First-principles data

| formula | symmetry | case | theory | remark | result | experiment |
|---|---|---|---|---|---|---|
| CuHg2GaSe4 | I-4 | - | DFT-HSE06 | - | computed E_gap 0.5 eV | - |
| Tb2GaTe | Cmcm | - | DFT-r2SCAN | 4f moments left out | magnetization M 0.0 μ_B/atom | - |
| NaAsS2 | P21/c | (110)-oriented surface | DFT-r2SCAN | - | E_surf 0.2 J/m2 | - |
| Cu4Al3 | Pm | (010)-oriented surface | DFT-r2SCAN | on the CuAl side of (010), next to Al, at a higher saddle than the lowest, with the bond at 1.23 Å | ETS for N2 dissociation in r2SCAN 0.629 eV | - |
| Zr3PbC | Pnma | - | DFT-r2SCAN | - | computed E_gap 0.0 eV | - |
| AlSiCN | P3m1 | (11-20)-oriented surface | DFT-PBEsol | - | E_surf 2.6 J/m2 | - |
| hcp Y | - | (0001)-oriented surface | DFT-r2SCAN | on (0001), with the saddle 3.73 eV below the gas | dissociative adsorption barrier of gas-phase N2 (r2SCAN) 0.00 eV | - |
| AgCdGaTe3 | C222 | - | r2SCAN+rVV10 | - | magnetization M 0.0 μ_B/atom | - |
| CaB2C2 | I4/mcm | - | DFT-HSE06 | - | computed E_gap 1.0 eV | - |
| ottemannite Sn2S3 | Pnma | - | r2SCAN+rVV10 | - | magnetization M 0.0 μ_B/atom | - |
| Ba3(BO3)As | P63/mmc | (10-12)-oriented surface | DFT-r2SCAN | - | IP 1.9 eV | - |
| Gd2ReO5 | P4/n | - | DFT-r2SCAN | - | V/N 13 Å³/atom | volume 13.13 Å³/atom (diffraction) |
| double perovskite Ba2ZnUO6 | - | - | r2SCAN+rVV10 | - | computed E_gap 1.9 eV | - |
| Y5Bi4Te | I4/m | - | r2SCAN+rVV10 | - | bulk modulus K 62 GPa | - |
| BiMn2O5 | Pbam | - | DFT-r2SCAN | - | G-modulus 75 GPa; Young's modulus (Y) 192 GPa | - |
| Ho3P2Se | P-3m1 | (10-12)-oriented surface | RPBE | - | N adsorption energy (RPBE) 0.24 eV | - |
| CuRuO4 | Pnc2 | - | DFT-r2SCAN | - | G-modulus 83 GPa; Young's modulus (Y) 216 GPa | - |
| Ba3Ti3O6(BO3)2 | P-62m | neutral O vacancy, O-rich | DFT-r2SCAN | - | formation energy 4.4 eV | - |
| Y3MnAu5 | R-3 | - | r2SCAN+rVV10 | - | D_calc 11.58 g cm⁻³; decomposition energy (negative if stable) 19 meV per atom; E_coh 4.73 eV/atom; electronic density of states at the Fermi level N(EF) 0.55 per eV per atom | - |
| Bi12FeTa3O28 | P1 | - | DFT-r2SCAN | - | D_calc 9.16 g cm⁻³; decomposition energy (negative if stable) 28 meV per atom; E_coh 4.81 eV/atom | - |
| FeAlF5 | Immm | - | r2SCAN+U | - | D_calc 3.57 g cm⁻³; decomposition energy (negative if stable) 16 meV per atom | - |
| Sc6Ni2Ge | P-62m | - | DFT-r2SCAN | the magnetic order is undecided | maximum local magnetic moment 0.11 μB; Js 0.08 T; unsigned degree of spin polarisation at EF 3 %; min(E_non-FM) − EFM 3 meV per magnetic atom | - |
| Pr2Ir3Ge5 | Ibam | - | DFT-r2SCAN | - | formation enthalpy -0.8 eV/atom | - |
| chalcopyrite CuGaSe2 | - | - | DFT-HSE06 | - | computed Eg (direct) 1.41 eV | band gap 1.7 eV (chalcopyrite, 298 K) |